Task: estimate the r2SCAN meta-GGA result for a (10-10)-oriented surface of lanthanum cobalt aluminum silicide La3CoAl3Si2 in P-62m, hexagonal (d_slab = 6.1 Å).
Answer: surface energy σ 1.1 J/m2

Task: estimate the DFT (PBEsol) result for the strontium zinc antimonide SrZnSb2 in Pnma, orthorhombic.
Answer: computed bandgap 0.0 eV

Task: estimate the r2SCAN meta-GGA result for a neutral Mg-site vacancy (next to 5 Al, 5 Mg and 2 Sr) in intermetallic SrMg7Al5 in Cm, monoclinic (26-atom simulation cell, with respect to the elemental phases).
Answer: formation energy E_f 0.9 eV

Task: estimate the DFT (PBEsol) result for the zirconium titanium tungsten silicide ZrTiWSi2 in Cmmm, orthorhombic.
Answer: formation energy -0.8 eV per atom

Task: estimate the HSE06 hybrid DFT result for an intermetallic NbCu2(101) slab in I4/mmm, tetragonal (d_slab = 10.5 Å).
Answer: workfunction 4.3 eV

Task: estimate the HSE12s result for the (11-20) surface of RaPbTeO6 in P312 (5.5 Å film).
Answer: IP 8.3 eV

Task: estimate the r2SCAN meta-GGA result for a (11-20)-oriented surface of barium gold tin arsenide Ba2Au2SnAs in P-6m2, hexagonal (d_slab = 4.6 Å).
Answer: workfunction 3.4 eV

Q: What does r2SCAN-L give for a neutral N interstitial defect in intermetallic Mg2Ir3Zn3 in Amm2, orthorhombic (24-atom simulation cell, with respect to the elemental phases) (remark: doubtful: it includes the strain energy of another functional's geometry)?
A: The formation energy E_f is 0.7 eV.

Q: What does r2SCAN meta-GGA give for Ni substituting for Co in intermetallic TiCo2Al5 in I4/mmm, tetragonal (1 of 8 replaced)?
A: The substitutional energy is -0.3 eV.

Q: What does DFT (PBEsol) give for neutral Ti on the Ca site in calcium titanium oxide Ca2TiO4 in Fddd, orthorhombic (supercell of 28 atoms)?
A: The computed largest gap near EF is 3.128 eV and the computed E_LUMO − E_HOMO is 0.000 eV.

Q: What does vdW-DF-cx give for aluminum monosulfide (AlS) in Fm-3m, cubic?
A: The V/N is 17 Å³ per atom.

Q: What does HSE06 hybrid DFT give for LaGe2NbO8 in I-4, tetragonal?
A: The computed largest gap near EF is 4.120 eV and the computed E_LUMO − E_HOMO is 4.120 eV.

Q: What does DD-RSH-CAM give for a neutral Fe-site vacancy in iron aluminum fluoride FeAlF6 in P-31c, trigonal (supercell of 48 atoms)?
A: The computed E_LUMO − E_HOMO is 5.401 eV, the net spin magnetization integrated over the cell is 28 μB and the maximum local spin moment is 4.513 μB.

Q: What does rMS-RPBEl give for a (101)-oriented surface of magnesium germanide Mg3Ge2 in P4_32_12, tetragonal (d_slab = 9.9 Å) (remark: doubtful: it includes the strain energy of another functional's geometry)?
A: The surface energy σ is 0.7 J/m2.

Task: estimate the vdW-DF-cx result for intermetallic Rb4Zn2PbSn in Amm2, orthorhombic.
Answer: hole conductivity effective mass (directional harmonic mean) 1.091 m₀

Q: What does mBEEF give for Co substituting for Sn in 2H-SnS2 in P-3m1 (1 in 9)?
A: The computed largest gap near EF is 1.554 eV and the computed E_LUMO − E_HOMO is 0.000 eV.
Experimentally, undoped SnS2 (P-3m1) has an optical gap of 2.29 eV (300 K, piezoreflectance).

Q: What does HSE06 hybrid DFT give for a neutral O interstitial in Rb4MnBr6 in R-3c (44-atom cell, from the pure elements)?
A: The formation energy E_f is 0.8 eV.

Task: estimate the r2SCAN meta-GGA result for P substituting for Se (site 1 of 4) in HgZn4SSe4 in R3m, rhombohedral (1 of 12 replaced).
Answer: a-axis length 3.998 Å, c 49.97 Å, average bond length at the dopant site (4 nearest neighbors) 2.305 Å and relative change in volume per atom -1.018 %

Task: estimate the DFT-LDA result for a (100)-oriented surface of lithium ozonide (LiO3) in Imm2, orthorhombic (d_slab = 5.4 Å) (remark: doubtful: it includes the strain energy of another functional's geometry).
Answer: surface energy σ 0.3 J/m2

Task: estimate the HSE06 hybrid DFT result for an intermetallic Mg8Au3Sn2(010) slab in Cmmm, orthorhombic (d_slab = 20.5 Å) (remark: doubtful: it includes the strain energy of another functional's geometry).
Answer: surface energy σ 0.9 J/m2

Task: estimate the HSE06 hybrid DFT result for Pd substituting for Al (site 3 of 3) in MoAl5 in P6322 (1 in 40).
Answer: average DOS within approximately ±0.4 eV of the Fermi level 0.165 states/eV per atom

Task: estimate the HSE06 hybrid DFT result for Sn substituting for Si (site 3 of 6) in ordered Ge0.25Si0.75 in P3m1, trigonal (1 of 24 replaced).
Answer: computed largest gap near EF 0.861 eV and computed E_LUMO − E_HOMO 0.861 eV

Q: What does HSE06 hybrid DFT give for a (11-20)-oriented surface of lutetium lanthanum oxide LuLaO2 in R-3m, rhombohedral (d_slab = 10.1 Å)?
A: The average DOS within approximately ±0.2 eV of the Fermi level is 0.325 states/eV per atom.

Q: What does vdW-DF-C09 give for La substituting for Sr in Ba3SrPt in R-3m (1 in 7) (remark: doubtful: it includes the strain energy of another functional's geometry)?
A: The substitutional energy is 0.8 eV.

Task: estimate the MACE-MPA-0+D3(BJ) (machine-learned potential) result for a 2D sheet of tin selenide SnSe5 in C2/m, monoclinic (1-layer).
Answer: cleavage energy Ecl 0.4 J/m2

Q: What does HSE12 give for the (101) surface of BiNbO4 in I41/a (9.6 Å film)?
A: The computed bandgap is 4.7 eV.
Measurements on bulk BiNbO4 (phase not stated) find a band gap of 2.6 eV.

Q: What does DFT-LDA give for the (100) surface of SrS3 in P-421m (6.7 Å film) (remark: doubtful: it includes the strain energy of another functional's geometry)?
A: The surface energy σ is 0.4 J/m2.

Task: estimate the rMS-RPBEl result for Ni substituting for Cu in intermetallic Au5CuBi in P4/mmm, tetragonal (1 of 4 replaced).
Answer: average DOS within approximately ±0.4 eV of the Fermi level 0.431 states/eV per atom

Q: What does TASK give for a neutral Se-site vacancy (site 2 of 9) in ordered PtSe1.8Te0.2 in P1, triclinic (supercell of 30 atoms)?
A: The average DOS within approximately ±0.4 eV of the Fermi level is 0.236 states/eV per atom.

Q: What does PET-OMAD-S (machine-learned potential) give for a neutral Cu-site vacancy in intermetallic W2RuCuAl4 in Pmm2, orthorhombic (32-atom simulation cell, with respect to the elemental phases)?
A: The formation energy E_f is 1.3 eV.

Q: What does rSCAN give for a neutral Mo-site vacancy in a sheet of ordered W0.5Mo0.5S2 (24-atom simulation cell, with respect to the elemental phases) (remark: doubtful: it includes the strain energy of another functional's geometry)?
A: The formation energy E_f is 7.4 eV.

Q: What does r2SCAN+rVV10 give for Na4Ca2Ge2ICl11 in P1, triclinic (dopants far apart)?
A: The E(pair) − E(isolated defects) is 0.146 eV.